{"compound": "NbAu4", "space_group": "R-3m", "system": "(0001) surface, 11.9 Å film", "method": "LDA", "remark": "doubtful: it includes the strain energy of another functional's geometry", "E_surf [J/m^2]": 1.34}
{"compound": "Ru2NiCuAl4", "space_group": "I4mm", "system": "(100) surface, 8.0 Å film", "method": "SevenNet-0 (machine-learned potential)", "E_surf [J/m^2]": 1.54}
{"compound": "TaMoTe4", "system": "Bi incorporated on the Te sublattice (site 2 of 4) in a sheet, 1 in 24", "method": "PBEsol", "energy of substitution [eV]": 1.08}
{"compound": "Sn2TeSe", "space_group": "P4/mmm", "method": "HISS", "atomic volume [A^3/atom]": 29.6}
{"compound": "Sr2TiPbO6", "space_group": "P21/c", "system": "neutral O vacancy (site 1 of 3), 40-atom cell, from the pure elements", "method": "MACE-MPA-0 (machine-learned potential)", "energy of formation [eV]": 2.07}
{"compound": "MnBi2S4", "space_group": "I41/amd", "system": "Fe incorporated on the Mn sublattice, 1 in 4", "method": "DD-RSH-CAM", "computed energy separation between the highest filled and lowest empty states [eV]": 1.362, "net μ_spin per cell [μB]": 1, "maximum spin magnetic moment on a single atom [μB]": 4.460}
{"compound": "SiBiTe3", "space_group": "P-31m", "system": "atomically thin sheet, 2 layers", "experiment": "bulk SiBiTe3 (R-3): band gap = 0.25 eV (infrared absorption edge)", "method": "HSEsol", "computed Eg (direct) [eV]": 1.765}
{"compound": "Sc2C3N6", "space_group": "C2/m", "method": "DD-RSH-CAM", "computed energy band gap [eV]": 3.59}